First-principles data

Crystal	Symmetry	Case	experimental value	Functional	Volume [A^3/atom]
Br₆GeRbSb	P312	+1% uniaxial strain along [0001]	-	PBEsol	37.7
SeZn	R3m	-	SeZn (F-43m): volume 22.76 Å³/atom (diffraction)	MACE-MPA-0 (machine-learned potential)	23.8
ε-NTa	P-62m	-1.6% biaxial strain in the (0001) plane	unstrained NTa (P-62m): volume 11.34 Å³/atom (diffraction)	HISS+SOC	10.9
Cu₄Ni	I4/m	-	-	PET-OMat-S (machine-learned potential)	11.5
Al₄CuRh₃	P4/mmm	-	-	MACE-MPA-0 (machine-learned potential)	13.4
Ge₂Mg₃O₈Zn	R-3m	-	-	HSE06	10.1
Ge₂N₂O	Imm2	-0.8% biaxial strain in the (001) plane	unstrained Ge2N2O (Cmc21): volume 13.68 Å³/atom (diffraction)	MACE-MPA-0+D3(BJ) (machine-learned potential)	13.6
CuNO3	R-3c	-	-	PBEsol	9.8
Ge₃SiTi₂	P3m1	-	-	PBEsol	23.1
Al₃Ga₂Mg₃Pd	P-62m	-	-	r²SCAN	17.7
cubic antiperovskite AuCa₃N	-	+2.4% uniaxial strain along [001]	unstrained AuCa3N (Pm-3m): volume 22.42 Å³/atom (diffraction)	HSE06	22.9
CdSnTe₂	R-3m	-	-	MACE-MPA-0 (machine-learned potential)	30.7
Ge₃Mn₂Pd₂SiSr₂	C2	-	-	r²SCAN	19.6
CuAlTe2	I-42d	-2.4% biaxial strain in the (001) plane	-	PBEsol+D3	26.1
AlAsGa₂InP₃	Pm	-	-	PBEsol	22.1
LaGe2Al2	I4/mmm	-	LaGe2Al2 (P-3m1): volume 22.43 Å³/atom (diffraction)	r²SCAN	20.6